First-principles data

trigonal CaGaGeH (P3m1) / DFT-PBEsol / frequency of the lowest Γ-point optical mode (negative values denote imaginary frequencies): 146.7 cm-1
hexagonal Sc<sub>2</sub>GaAlO<sub>6</sub> (P-6m2) / DFT-HSE06 / calculated E<sub>g</sub>^dir: 5.157 eV
hexagonal Zr<sub>3</sub>Si<sub>3</sub>N<sub>8</sub> (P-6), keeping the Ge<sub>3</sub>Si<sub>3</sub>N<sub>8</sub> lattice / DFT-r2SCAN (remark: doubtful) / hole eff. mass (directional harmonic avg.): 0.760 mₑ
tetragonal CoFe<sub>3</sub> (P4/mmm), +0.75% (001) biaxial strain / DFT-PBE / magnetic moment: 2.27 Bohr magnetons per atom; vs observed: unstrained CoFe3 (phase not stated): saturation moment per atom 2.5 μB (approximate peak value of Fe-Co alloys near this composition)
W2MoGeSi5 (Cm) / LAK (remark: doubtful: it includes the strain energy of another functional's geometry) / E<sub>f</sub>: -0.19 eV atom⁻¹
rhombohedral sodium niobium oxide (R3m) / SCAN (remark: doubtful: it includes the strain energy of another functional's geometry) / E<sub>f</sub>: -2.80 eV atom⁻¹; vs observed: NaNbO3 (Pbcm): formation enthalpy -1315.9 kJ/mol (298 K)
Nb2O5 (Pmm2) / DFT-PBEsol / atomic volume: 12.3 Å³/atom; vs observed: Nb2O5 (C2/c): volume 11.91 Å³/atom (diffraction)
monoclinic Na<sub>5</sub>InGe<sub>2</sub> (P2<sub>1</sub>/m), under uniaxial strain of -0.8% in the [100] direction / DFT-PBEsol / longest In–neighbour distance in the first coordination sphere: 2.541 Å / strain averaged over the two transverse directions: 0.185 %
orthorhombic NbW<sub>2</sub>MoS<sub>8</sub> (Imm2) / DFT-PBE (remark: doubtful: the average over energy may be far from the value at the Fermi level itself, and can even change the other way) / density of states within about 0.4 eV of the Fermi energy: 0.237 states/eV per atom
hexagonal Ti<sub>2</sub>NBr (P-6m2) / DFT-PBEsol (remark: without LO-TO splitting) / highest optical phonon frequency at Γ: 442 cm-1
Cu2ZnSnS4 (I-4), +3% shear strain between [001] and [110] / DFT-PBEsol (remark: doubtful: the gap is so narrow that the bands may be crossed or inverted) / calculated E<sub>g</sub>^dir: 0.103 eV
Pb2SnO4 (P42/mbc), +1.2% biaxial strain in the (100) plane / DFT-PBE / cell parameter along the c axis: 6.559 Å / ρ: 7.640 g/cm³ / average nearest-neighbor distance ⟨d<sub>NN</sub>⟩: 2.145 Å / shortest bond length from Sn to its first coordination sphere: 2.078 Å / longest Sn–neighbour distance in the first coordination sphere: 2.147 Å / ε<sub>zz</sub> (z normal to the (100) plane): -1.777 %; vs observed: unstrained Pb2SnO4 (P42/mbc): a = 8.74, c = 6.3 Å (powder)
anatase hafnium dioxide (I4<sub>1</sub>/amd), -3% (001) biaxial strain / DFT-PBE / frequency of the lowest Γ-point optical mode (negative values denote imaginary frequencies): 99.96 cm-1 / ⟨ε<sub>∞</sub>⟩: 4.060; vs observed: unstrained HfO2 (phase not stated): electronic permittivity 4 (from refractive index squared)
wurtzite zinc(II) oxide / PBE+D3(BJ) / calculated energy band gap: 0.75 eV; vs observed: band gap 3.2 eV (300 K)
RbGaCuAs2 (P-4m2), at 2 GPa / DFT-PBE / atomic volume: 26.1 Å³/atom
rhombohedral MgHg<sub>4</sub>Se<sub>3</sub>Te<sub>2</sub> (R3m) / PET-OMat-S (machine-learned potential) / single-crystal elastic constant C44: 11.27 GPa / Poisson's ratio from the Hill-averaged bulk and shear moduli: 0.340 / polycrystalline longitudinal sound velocity: 2.874 km s⁻¹ / polycrystalline transverse sound velocity: 1.416 km s⁻¹ / elastic-constant Debye temperature T<sub>D</sub>: 148.4 K